DFT results

We ran PBE on Ta2O5 (Pmmn) (+2% biaxial strain in the (100) plane) and found that its average volume per atom is 14.5 Å³ per atom. Experiment gives unstrained Ta2O5 (Pmmm) a volume of 12.73 Å³/atom (diffraction).
We ran B3LYP on O8SiTiZr2 (I-4m2) and found that its calculated min. direct gap is 5.450 eV.
We ran PBE on Al4Mn2NiZn (Pmmm) and found that its longest Mn bond length in the first coordination shell is 2.808 Å.
We ran PBEsol on LiFe2AgO6 (R32) and found that its magnetic moment is 0.57 Bohr magnetons per atom.